[rev-vdW-DF2] PbSi3C2Ge2 (P3m1): average volume per atom = 16.5 Å3/atom
[DFT (LDA)] CdCl2-type NiCl2 (R-3m): average volume per atom = 17.4 Å3/atom; vs experiment: volume = 20.31 Å³/atom (diffraction)
[DFT (LDA)] Co2NiSi6 (P-3m1): average volume per atom = 12.4 Å3/atom
[DFT-PBE] Ge3C (R3m): average volume per atom = 17.8 Å3/atom
[DFT-PBEsol] Cu2NiSn (Pm), -0.5% uniaxial strain along [100]: average volume per atom = 13.3 Å3/atom; vs experiment: unstrained Cu2NiSn (Fm-3m): volume = 13.26 Å³/atom (diffraction)
[PBE+U] Ba3VO5 (I4/mcm): average volume per atom = 17.9 Å3/atom
[DFT-PBEsol] CdAlInTe4 (I-4): average volume per atom = 32.9 Å3/atom
[DFT-PBE] ZnSiO3 (C2/m), +2% uniaxial strain along [010]: average volume per atom = 9.9 Å3/atom; vs experiment: unstrained ZnSiO3 (C2/c): volume = 11.05 Å³/atom (diffraction)